Calculated properties

1. ZnPS₃ [C2/m], isolated sheet, layer count 3: PBE+D3(BJ) IP 6.0 eV
2. ZnO(100) slab [P4₂/mnm], slab thickness = 8.3 Å: DFT-PBEsol IP 5.7 eV; vs expt.: ZnO (P63mc): ionisation energy = 7.82 eV (photothreshold)
3. 2H delafossite AuAlO₂(101̄0) slab, slab thickness = 12.7 Å: DFT-PBE IP 4.9 eV
4. CaSO₄(110) slab [F4̄3m], slab thickness = 6.0 Å: HSE06@PBE IP 8.8 eV
5. Ba3Zn2As4 [C2/m], (010) surface, 4.5 Å film: DFT-PBE IP 2.7 eV
6. wurtzite AlN(101̄0) slab, slab thickness = 8.1 Å: HSE06@PBE IP 6.6 eV; vs expt.: AlN (P63mc): ionisation energy = 9.5 eV (air-exposed epitaxial film, unchanged after sputter and anneal, synchrotron ARUPS)
7. SnTeSe, isolated sheet: DFT-PBEsol (remark: doubtful) IP 5.4 eV
8. Mg3SSe2 [P3m1], (11-20) surface, 4.1 Å film: rSCAN IP 6.4 eV
9. Sb₄Se₃Te₃ [Cm], isolated sheet, 1L nanosheet: PBE+D3(BJ) (remark: doubtful) IP 5.4 eV
10. Janus SnSSe [P3m1], sheet, 5 layers: RPBE+D3 (remark: doubtful: the run may have ended in a false, metastable or unconverged electronic or spin state) IP 5.3 eV
11. Mg₂ZnO₃(001) slab [Immm], slab thickness = 18.1 Å: DFT-PBEsol IP 4.4 eV
12. HfTiO₄(001) slab [P2₁], slab thickness = 10.1 Å: DFT-PBE IP 4.4 eV
13. In₂TeS, isolated sheet: hybrid DFT (HSE06) (remark: doubtful) IP 6.1 eV
14. orthorhombic GeS [Pnma], isolated sheet, 1L nanosheet: hybrid DFT (HSE06) IP 5.4 eV; vs expt.: GeS (orthorhombic layered, Pnma): ionisation energy = 5.74 eV (XPS)
15. WS₂, neutral S antisite on the W site (S_W) in a sheet, periodic cell with 36 atoms: DFT-PBE IP 5.1 eV
16. LiBO2 [P21/c], (010) surface, 8.7 Å film: LAK IP 6.8 eV
17. Pb₂SSe(112̄0) slab [R3̄m], slab thickness = 8.5 Å: HSE06@PBE IP 5.0 eV
18. PbGeSSe(110) slab [Pmn2₁], slab thickness = 7.6 Å: DFT (LDA) IP 4.5 eV
19. ZnSiP2 [P3m1], (11-20) surface, 3.7 Å film: DFT-PBE IP 5.7 eV
20. alpha-GeSe [Pnma], isolated sheet, layer count 3: DFT (r2SCAN) IP 4.7 eV; vs expt.: GeSe (orthorhombic layered, Pnma): ionisation energy = 5.48 eV (XPS)
21. GaAlAsSb(112̄0) slab [R3m], slab thickness = 10.6 Å: HSE06@PBE IP 5.1 eV
22. MgAl₂H₈ [P3̄m1], isolated sheet, layer count 2: HSEsol IP 8.6 eV
23. ZnAsS(010) slab [Pnma], slab thickness = 3.7 Å: DFT-PBEsol IP 5.0 eV
24. monoclinic LaBO₃(010) slab, slab thickness = 5.1 Å: DFT-PBE IP 6.5 eV